DFT results

Within PBE+rVV10L, RuSi2 (Fm-3m) is found to have a N(E) within ~0.4 eV of EF of 0.636 states/eV per atom. A neutral Ga-site vacancy (V_Ga) (site 1 of 3) in ordered Ga0.5Al0.5Sb (Pm) (24-atom cell, from the pure elements) was studied in PET-MAD-S 1.6+D3(BJ) (machine-learned potential), where its formation energy E_f equals 2.58 eV. Within DFT-PBEsol, the (010) surface of Sn2PbSi (P21/m) (6.7 Å film) is found to have an electron work function of 4.48 eV. A two-dimensional (2D) nanosheet of 3R-moly disulfide (R3m) (2 layers) was studied in HSE06@PBE (remark: doubtful), where its conduction band minimum below the vacuum level equals 3.85 eV. Experimentally, MoS2 (P63/mmc) has an electron affinity of 4 eV. Within DFT (LDA), the GeSe4Tl2Zn(100) surface (I-42m) (11.9 Å film) is found to have a VBM depth below vacuum of 5.74 eV. the aluminium arsenide(110) surface (8.1 Å film) was studied in DFT-r2SCAN, where its VBM depth below vacuum equals 5.67 eV. Experiment gives AlAs (F-43m) an ionisation energy of 6 eV. ordered Si0.5Ge0.2Sn0.3 (Cm) was studied in MACE-MPA-0 (machine-learned potential), where its ΔEf equals 0.10 eV per atom. H substituting for O (next to 1 Cd and 3 In) in MgCdIn4O8 (F-43m) (6.25% H) was studied in DFT-PBEsol, where its lattice parameter a equals 9.117 Å, its avg. dopant–NN distance (4 neighbors) equals 2.247 Å and its relative change in mean atomic volume equals 0.923 %. GeN8Si3Zr2 (R-3m) was studied in DFT-PBEsol, where its volume per atom equals 10.3 Å³/atom. A neutral Sb-site vacancy (V_Sb) (site 3 of 3) in InSb3Te6 (Cm) (30-atom cell, from the pure elements) was studied in r2SCAN+D3(BJ), where its formation energy E_f equals 1.62 eV. A neutral O-site vacancy (v_O) (site 1 of 4) in HfO4V (P21) (24-atom cell) was studied in DFT-r2SCAN, where its mean radial displacement of the defect's first coordination shell (positive outward) equals 0.121 Å and its maximum change in position of a host atom equals 0.378 Å. the MoPt2-type Pt2V(001) surface (12.6 Å film) was studied in DFT-PBEsol, where its N(E) within ~0.2 eV of EF equals 1.168 states/eV per atom. Within PET-OMat-S (machine-learned potential), a neutral native Sn interstitial (Sn_i) in cobalt distannide (I4/mcm) (24-atom cell, Sn-rich) is found to have a formation energy E_f of 5.12 eV. A slab model of the (11-20) surface of BInP2 (about 7 Å thick (on the ordered crystal's own axes), with Sb for the outermost P) was studied in HSE06+D3(BJ), where its calculated minimum vertical band gap equals 1.093 eV. A neutral Se vacancy (site 1 of 3) in a sheet of Sb4SSe5 (20-atom cell) was studied in DFT-PBEsol, where its z_max − z_min of the atomic positions equals 6.771 Å, its mean radial displacement of the defect's first coordination shell (positive outward) equals -0.165 Å and its maximum change in position of a host atom equals 0.313 Å. A substitutional Ge impurity at the Al site (Ge_Al) (next to 8 Al and 4 Ga) in ordered Ga0.25Al0.75 (Cmmm) (1 in 24) was studied in DFT-PBEsol, where its lattice parameter a equals 5.662 Å, its lattice constant b equals 8.196 Å, its length of lattice vector c equals 2.840 Å, its avg. dopant–NN distance (12 neighbors) equals 2.878 Å and its relative change in mean atomic volume equals 0.443 %. Within DFT (LDA), the NaCl-type lutetium monobismuthide(001) surface (9.2 Å film) (remark: doubtful: it includes the strain energy of another functional's geometry) is found to have a specific surface energy of 0.69 J m-2. the Ni3Ta(100) surface (Pmmn) (8.5 Å film) was studied in DFT (LDA), where its N(E) within ~0.2 eV of EF equals 0.710 states/eV per atom. Within revPBE+D3(BJ), a two-dimensional (2D) nanosheet of CaCdH4O4 (P2/m) (1 layer) is found to have a VBM depth below vacuum of 4.49 eV. the ordered GaP0.8Sb0.2(100) surface (Imm2) (8.0 Å film) was studied in DFT-PBE, where its conduction band minimum below the vacuum level equals 3.98 eV. Within vdW-DF, the ordered Ga0.5Al0.5N(11-20) surface (P3m1) (7.9 Å film) (remark: doubtful: it includes the strain energy of another functional's geometry) is found to have a specific surface energy of 2.13 J m-2. Within DFT-PBE, the (11-20) surface of TiNiSi4 (R-3m) (7.3 Å film) (remark: doubtful: it includes the strain energy of another functional's geometry) is found to have a specific surface energy of 1.41 J m-2. Within DFT-PBEsol, indium monoantimonide is found to have a volume per atom of 34.7 Å³/atom. In the lab, InSb (F-43m) shows a volume of 33.98 Å³/atom (diffraction). Within DFT-r2SCAN, the GeHfO4(10-10) surface (P63mc) (5.2 Å film) is found to have a VBM depth below vacuum of 5.88 eV. Within PET-MAD-S 1.6 (machine-learned potential), a substitutional Bi impurity at the Se site (Bi_Se) in MoSeTe3W (P3m1) (1 in 4) (remark: doubtful: it includes the strain energy of another functional's geometry) is found to have a substitutional energy of 1.65 eV. Within PET-MAD-S 1.6 (machine-learned potential), MoN2Nb (P3m1) is found to have an elastic constant C44 of 214.1 GPa. Within DFT-PBEsol, wolframite nickel tungsten oxide is found to have a calculated E_gap of 0.40 eV. In experiments on it, the band gap is 3.0 eV (monoclinic wolframite, powder, 300 K, optical absorption). Within revPBE, NbO10Ta2V (Pm) is found to have a mixing energy relative to TaNbO5 and TaVO5 in the P2/m structure of 1.332 meV atom⁻¹. A neutral In-on-Sb antisite defect (In_Sb) (next to 4 In) in As3Ga2In3Sb2 (Cm) (30-atom cell) was studied in r2SCAN+D4 (remark: doubtful), where its total magnetic moment per cell equals 0.444 μ_B and its maximum atom-resolved spin moment equals 0.069 μ_B. Within DFT-r2SCAN, a neutral Y-site vacancy (V_Y) in GdSb2Y (R-3m) (28-atom cell, from the pure elements) (remark: doubtful: it includes the strain energy of another functional's geometry) is found to have a formation energy E_f of 5.52 eV. As substituting for Si (site 1 of 3) in SnGe6Si3 (Cm) (1 in 9) was studied in DFT (LDA), where its calculated E_gap (HOMO-LUMO) equals 0.000 eV. Within DFT (LDA), a neutral Ga-on-P antisite defect (Ga_P) in ordered Al0.5Ga0.5P (P-4m2) (32-atom cell, from the pure elements) (remark: doubtful: it includes the strain energy of another functional's geometry) is found to have a formation energy E_f of 3.03 eV.